First-principles data

## YFeO$_3$ [P6$_3$/mmc], ε$_{biax}$ = +1.5% in the (0001) plane
MACE-MPA-0 (machine-learned potential) results
remark: not the ground state
atomic volume: 13.4 Å^3/atom
lab value: unstrained YFeO3 (Pnma): volume = 11.19 Å³/atom (diffraction)

## ZnCdAl [P4mm]
DFT (PBEsol) results
E$_{form}$: 0.10 eV/atom

## Ta$_6$AlSiC$_4$ [P$\bar{6}$m2]
DFT (PBE) results
E$_{form}$: -0.59 eV/atom

## Li$_2$TaNbS$_6$ [R3]
RPBE results
remark: doubtful: it includes the strain energy of another functional's geometry
E$_{form}$: -0.97 eV/atom

## LaCd$_2$Ge$_2$ [P$\bar{3}$m1]
DFT (PBEsol) results
D(E) averaged from about 0.2 eV below to about 0.2 eV above E$_F$: 0.471 states/eV per atom
direction-averaged ω$_p$: 4.691 eV
Drude ħω_p (ab-plane component): 4.605 eV
intraband plasma frequency ω$_p$ (E ∥ c): 4.860 eV
orientationally averaged ρλ figure of merit: 15.39 10⁻¹⁶ Ω m²
basal-plane ρλ: 15.90 10⁻¹⁶ Ω m²

## Ag2Bi2SO3 [Imm2]
PBE+D3(BJ) results
min. optical phonon freq. at Γ (imag. as negative): -242.3 cm-1

## Sc$_3$V$_3$N$_8$ [P$\bar{6}$]
DFT (PBEsol) results
volumetric mass density: 3.324 g/cc
average nearest-neighbor distance ⟨d$_{NN}$⟩: 1.820 Å
a: 8.378 Å
c lattice constant: 3.285 Å
⟨d$_{NN}$⟩ (Sc site, 4-fold coordination): 2.054 Å

## Fe$_3$CoMnNi [P4mm], at the lattice parameters of Fe$_3$CoPtNi
DFT-LDA results
average nearest-neighbor distance ⟨d$_{NN}$⟩: 2.449 Å
⟨d$_{NN}$⟩ (Mn site, 14-fold coordination): 2.621 Å

## NaBaNbBiO$_6$ [F$\bar{4}$3m], external pressure of 16 GPa
DFT (PBE) results
D(E) averaged from about 0.2 eV below to about 0.2 eV above E$_F$: 0.164 states/eV per atom

## MgAl$_2$CGe [P3m1]
DFT (PBE) results
atomic volume: 15.7 Å^3/atom

## cubic CsMnF$_3$
DFT-LDA results
remark: not the ground state
magnetic moment per atom: 1.00 Bohr magnetons per atom

## SrTiO$_2$Se [Pmm2]
r2SCAN meta-GGA results
atomic volume: 17.9 Å^3/atom

## Pb$_2$HfSnO$_6$ [Fm$\bar{3}$m]
DFT (PBE) results
atomic volume: 14.2 Å^3/atom

## ZrTiN$_2$ [P4/mmm], ε$_{biax}$ = -2.4% in the (001) plane
DFT (PBE) results
lattice strain Δd/d$_0$ of the (001) planes: 1.242 %

## GaScN$_2$ [C2/m]
DFT (PBE) results
volumetric mass density: 5.511 g/cc
average nearest-neighbor distance ⟨d$_{NN}$⟩: 2.155 Å
a: 10.33 Å
unit cell dimension b: 3.120 Å
c lattice constant: 5.400 Å
lattice angle β of the conventional cell: 98.90 degrees

## Ga$_3$AlO$_6$ [R3], ε$_{biax}$ = -1% in the (0001) plane
PET-OMat-S (machine-learned potential) results
atomic volume: 9.6 Å^3/atom

## TiIr$_3$O$_8$ [Cmmm], -2% [001] uniaxial strain
DFT (PBEsol) results
d$_{max}$ from Ti to its first coordination shell: 1.962 Å
strain averaged over the two transverse directions: 0.825 %

## Ag$_2$MnSnS$_4$ [I$\bar{4}$2m], ε$_{biax}$ = +2% in the (001) plane
DFT (PBEsol) results
magnetic moment per atom: 0.62 Bohr magnetons per atom

## InGaO$_3$ [R$\bar{3}$], ε$_{biax}$ = +0.5% in the (0001) plane
r2SCAN meta-GGA results
theoretical band gap: 2.32 eV
lab value: unstrained InGaO3 (β-Ga2O3 type, C2/m): band gap = 3.3 eV (approximate)

## WHf$_3$Te$_8$ [Imm2]
rev-vdW-DF2 results
atomic volume: 28.8 Å^3/atom

## LaGeAlTiO$_6$ [F$\bar{4}$3m]
HSE06 hybrid DFT results
theoretical minimum vertical band gap: 4.260 eV

## tetragonal Ruddlesden-Popper Sr3Hf2O7 [I4/mmm]
DFT (PBEsol) results
theoretical minimum vertical band gap: 3.779 eV

## wurtzite SiGe [P6$_3$mc]
DFT-LDA results
min. optical phonon freq. at Γ (imag. as negative): 72.48 cm-1

## AlB2N3 [Amm2]
rev-vdW-DF2 results
atomic volume: 10.1 Å^3/atom